Computed values

HfZrSn2S8 [I-4m2]
functional: r²SCAN
hole mass (harmonic mean over directions): 0.893 m_e

C1 N3 Nb2 V2 [Amm2]
functional: r²SCAN
electron-phonon coupling constant λ: 0.342
electrons' mean free path at 300 K: 4.455 nm

beryllium mercury telluride (Be3HgTe4) [P-43m], +3% isotropic strain within the (110) plane
functional: HSE
computed smallest direct gap: 1.589 eV

La-Sc-Ni-Al compound LaScNi2Al2 [P-3m1]
functional: WC
density of states within about 0.2 eV of the Fermi level: 0.894 states/eV per atom

zirconium molybdenum titanium silicide (Zr2MoTiSi4) [Pm]
functional: MACE-MPA-0 (machine-learned potential)
formation energy: -0.71 eV per atom

La-Pt-Cu-Zn compound La2PtCuZn4 [Amm2]
functional: HSE
formation energy: -0.57 eV per atom

rock-salt HfN [Fm-3m]
functional: vdW-DF3-opt1
volume: 11.4 Å³ per atom
experiment: volume 11.53 Å³/atom (diffraction)

Cd1 O6 Pb1 Te1 [P312]
functional: r²SCAN
formation energy: -1.10 eV per atom

Al5 As2 In1 N4 [R3]
functional: PET-OMAD-S (machine-learned potential)
formation energy: -0.68 eV per atom

In2 S2 Te1 [I41md]
functional: r²SCAN
hole mass (harmonic mean over directions): 2.206 m_e
highest zone-centre vibration of the computed cell: 343.1 cm⁻¹

B1 CrC
functional: r²SCAN
density of states within about 0.2 eV of the Fermi level: 0.516 states/eV per atom
mean Fermi velocity: 2.556 10⁵ m/s
spin polarisation near the Fermi level: 75.66 %
largest spin moment on one atom: 2.024 μB

potassium lithium beryllium phosphide (KLiBe2P2) [P-3m1]
functional: GGA-PBEsol
mean electron effective mass: 0.49 electron masses